Formula & Symmetry & Case & Functional & Remark & Result & observed \\
\hline
CaAu4Sb2 & R-3m & - & HSE06 & - & calculated VBM–CBM gap 0.00 eV & - \\
tetragonal Au2TaScCa & I-4m2, no. 119 & - & r²SCAN & - & ρλ figure of merit for c-axis transport 40.99 10⁻¹⁶ Ω m² & - \\
Mg2STe & I-42d & at 3 GPa & GW (G0W0 from PBEsol) & - & calculated minimum direct band gap 3.952 eV & - \\
MnSe & I-4m2 & - & DD-r²SCANH & - & calculated VBM–CBM gap 3.30 eV & MnSe (NaCl type, Fm-3m): band gap 2.5 eV \\
rhombohedral Sr2BaLi3P3 & R32, no. 155 & - & PET-OMat-S+D3(BJ) (machine-learned potential) & - & GH 28.18 GPa; E_VRH 69.49 GPa; highest Gamma-point phonon wavenumber of the calculated cell 432.0 1/cm; mixing energy relative to LiSrP and LiBaP in the P-6m2 structure 6.987 meV atom⁻¹; polycrystalline Poisson's ratio ν (Hill average) 0.233; polycrystalline longitudinal sound velocity 4.814 km s⁻¹ & - \\
monoclinic PbS & P21/m, no. 11 & at 3 gigapascals & LDA & - & average volume per atom 25.0 Å³/atom & PbS (Fm-3m) at ambient pressure: volume 25.91 Å³/atom (150 K, diffraction) \\
In2GaP2Sb & I-4m2 & at 0.5 GPa & r²SCAN & - & volumetric strain -0.785 % & - \\
tetragonal MoW2Si & P42/mmc, no. 131 & - & LDA+SOC & doubtful: it includes the strain energy of another functional's geometry & heat of formation -0.18 eV/atom & - \\
Sn4Se3S5 & Cm & - & rVV10 & - & lowest zone-center optical phonon frequency (negative if imaginary) 59.20 1/cm & - \\
tetragonal MgZr2ScN & P4/mmm, no. 123 & - & SG4 & - & lowest zone-center optical phonon frequency (negative if imaginary) 183.4 1/cm & - \\
BaAgP & P63/mmc & - & PET-OMAD-S (machine-learned potential) & - & elastic constant C44 29.13 GPa; polycrystalline Poisson's ratio ν (Hill average) 0.254; polycrystalline longitudinal sound velocity 3.967 km s⁻¹; vt (polycrystal) 2.280 km s⁻¹; Debye temperature derived from elastic moduli 257.1 K & - \\
trigonal Zn2Pt2LaSr & P-3m1, no. 164 & - & revTPSS & - & heat of formation -0.67 eV/atom & - \\
trigonal PbCd3S3Te & P3m1, no. 156 & - & r²SCAN & - & ρ_calc 5.300 g/cm^3; average nearest-neighbour interatomic distance 2.622 Å; a 4.339 Å; c 14.76 Å; average distance from the Pb site to its 4 nearest neighbors 2.849 Å & - \\
2H-ZnSe & - & +1% [11-20] uniaxial strain, lateral dimensions fixed & PBEsol & doubtful & ε∞ (isotropic average) 7.268; directionally averaged long-wavelength refractive index 2.696 & unstrained ZnSe (cubic, F-43m): refractive index 2.6 (single crystal, at 633 nm); unstrained ZnSe (phase not stated): electronic permittivity 5.9 (optical dielectric constant) \\
tetragonal LiNaS & P4/nmm, no. 129 & - & WC & - & calculated VBM–CBM gap 3.11 eV & - \\
monoclinic In2AlMgSr2 & Cm, no. 8 & +0.75% uniaxial strain parallel to [010] & PBEsol & - & density of states within about 0.2 eV of the Fermi energy 0.428 states/eV per atom; strain energy Es 0.336 meV atom⁻¹; σ (uniaxial, tension positive) 0.480 GPa & - \\
tetragonal Ti2Ta2GeSi & P4mm, no. 99 & +1.5% shear, axes [110] and [001] & r²SCAN & - & calculated VBM–CBM gap 0.00 eV & - \\
cubic Ni2Ta & Fd-3m, no. 227 & - & OFR2 & - & calculated VBM–CBM gap 0.00 eV & - \\
tetragonal MgTeO4 & I-4, no. 82 & - & HSE06 & without LO-TO splitting & ω_max(Γ) 904 1/cm & - \\
rhombohedral SrNa2GeBr6 & R3, no. 146 & using the Na2SrSnBr6 cell parameters & r²SCAN & without LO-TO splitting & ω_max(Γ) 160 1/cm & - \\
orthorhombic SnAg3 & - & +2% biaxial strain parallel to (001) & HSE06 & - & average volume per atom 19.4 Å³/atom & unstrained SnAg3 (Pmmn): volume 18.49 Å³/atom (diffraction) \\
trigonal Zn3MgS3Se & P3m1, no. 156 & - & r²SCAN & - & ρ_calc 3.888 g/cm^3; average nearest-neighbour interatomic distance 2.366 Å; a 3.905 Å; c 12.79 Å; average distance from the Mg site to its 4 nearest neighbors 2.424 Å & - \\
rhombohedral HgZnSi2O6 & R3, no. 146 & - & GW (G0W0 from r²SCAN) & - & calculated minimum direct band gap 3.882 eV & - \\
YAgO2 & P63/mmc & - & MS-PBEl & - & average volume per atom 16.8 Å³/atom & - \\
tetragonal InScY2N4 & P4/mmm, no. 123 & -1.5% biaxial strain parallel to (001) & MACE-MPA-0 (machine-learned potential) & - & lowest zone-center optical phonon frequency (negative if imaginary) -217.2 1/cm & - \\
trigonal HgTe & P3221, no. 154 & +2% biaxial (11-20) strain at constant perpendicular cell length & DD-r²SCANH & - & calculated minimum direct band gap 1.725 eV & unstrained HgTe (zincblende, F-43m): band gap 0.0 eV (298 K, zero-gap, direct) \\
tetragonal AgYLaSr & P4mm, no. 99 & - & HSE06 & - & calculated VBM–CBM gap 0.00 eV & - \\
tetragonal W2CaBaO8 & I-4, no. 82 & - & PBEsol & - & ε∞ (isotropic average) 3.719; directionally averaged long-wavelength refractive index 1.929; ne − no 0.007 & - \\
rhombohedral GaAu2Sr & R-3m, no. 166 & - & HISS & - & lowest zone-center optical phonon frequency (negative if imaginary) 64.80 1/cm & - \\
ferroelectric NaNO2 & - & at 2.5 gigapascals & PBEsol & - & lowest zone-center optical phonon frequency (negative if imaginary) 151.3 1/cm & - \\
Pt3In2S2 & R-3m & - & PET-OMAD-S (machine-learned potential) & - & heat of formation -0.43 eV/atom & - \\
In4Ga2P3As3 & Pmm2 & on the lattice of In4Ga2P3Sb3 & PBEsol & - & calculated VBM–CBM gap 0.00 eV & - \\